Computed values

SrV2O6 [C2/m] | vdW-DF3-opt2 (remark: doubtful: it relaxed to a cell whose proportions differ from the given one's by over 8%; without LO-TO splitting) | highest Γ-point phonon frequency 973 cm⁻¹
TaW3Ni2 [#42] | EAM (force field) (remark: without LO-TO splitting) | highest Γ-point phonon frequency 331 cm⁻¹
ordered Mg0.2Zn0.8S0.6Te0.4 [#44], same cell size and shape as CdZn4S3Te2 | PBEsol (remark: without LO-TO splitting) | highest Γ-point phonon frequency 345 cm⁻¹
Cu3Au-type Mn3Ge, under uniaxial strain of -1.2% in the [001] direction | r²SCAN (remark: without LO-TO splitting) | highest Γ-point phonon frequency 270 cm⁻¹
CsCo2P2 [#139], under uniaxial strain of +0.8% in the [001] direction | PBEsol (remark: without LO-TO splitting) | highest Γ-point phonon frequency 400 cm⁻¹
ordered Zn0.25Hg0.75Te [#38] | r²SCAN (remark: without LO-TO splitting) | highest Γ-point phonon frequency 163 cm⁻¹
BaCdSn2Se4 [#12], same cell size and shape as PbCdSn2Se4 | r²SCAN (remark: without LO-TO splitting) | highest Γ-point phonon frequency 176 cm⁻¹
příbramite (copper antimony diselenide) | PBEsol (remark: without LO-TO splitting) | highest Γ-point phonon frequency 222 cm⁻¹ [experiment: CuSbSe2 (Pnma): highest zone-centre phonon = 223.1 cm⁻¹ (film, far-infrared FTIR)]
Ge3Si11 [#160] | PBEsol (remark: without LO-TO splitting) | highest Γ-point phonon frequency 494 cm⁻¹
lithium niobite (LiNbO2), under uniaxial strain of -2% in the [11-20] direction | PBEsol (remark: without LO-TO splitting) | highest Γ-point phonon frequency 714 cm⁻¹
Hf3ZrCN3 [#123] | MACE-MPA-0 (machine-learned potential) (remark: without LO-TO splitting) | highest Γ-point phonon frequency 476 cm⁻¹
Sc3CuO [#221] | HSE06 (remark: without LO-TO splitting) | highest Γ-point phonon frequency 466 cm⁻¹
AgBiSTe [#160] | r²SCAN (remark: without LO-TO splitting) | highest Γ-point phonon frequency 183 cm⁻¹
ordered InP0.4As0.6 [#119], same cell size and shape as In5P2Sb3 | r²SCAN (remark: without LO-TO splitting) | highest Γ-point phonon frequency 273 cm⁻¹
Ti3Mg2 [#166], (0001) biaxial strain, ε = -1.6% | r²SCAN (remark: without LO-TO splitting) | highest Γ-point phonon frequency 313 cm⁻¹
ordered Zr0.5Hf0.5S1.5Te0.5 [#156], (0001) biaxial strain, ε = -1% | rVV10 (remark: without LO-TO splitting) | highest Γ-point phonon frequency 317 cm⁻¹
PdAl [Pmmn], on the lattice of NiAl | r²SCAN (remark: without LO-TO splitting) | highest Γ-point phonon frequency 444 cm⁻¹
ordered K0.4Li0.6I [#12] | MACE-MPA-0+D3(BJ) (machine-learned potential) (remark: without LO-TO splitting) | highest Γ-point phonon frequency 324 cm⁻¹
InSnSb [#186], uniaxial ε_[0001] = +2.4%, ε⊥ = 0 | r²SCAN (remark: without LO-TO splitting) | highest Γ-point phonon frequency 135 cm⁻¹
Ni4N [Pm-3m] | PET-OMat-S (machine-learned potential) (remark: without LO-TO splitting) | highest Γ-point phonon frequency 552 cm⁻¹
MoSi2-type Ti2Pd, under uniaxial strain of -2.25% in the [100] direction | HSE06 (remark: without LO-TO splitting) | highest Γ-point phonon frequency 331 cm⁻¹
Cd2Hg2ZnS5 [I-4m2], -1.5% biaxial strain in the (001) plane | PBEsol (remark: without LO-TO splitting) | highest Γ-point phonon frequency 299 cm⁻¹
K2S2O5 [P21/m], -2.25% biaxial strain in the (001) plane | SOGGA (remark: without LO-TO splitting) | highest Γ-point phonon frequency 1141 cm⁻¹
vanadium tetraphosphide [#12] | PBEsol (remark: without LO-TO splitting) | highest Γ-point phonon frequency 498 cm⁻¹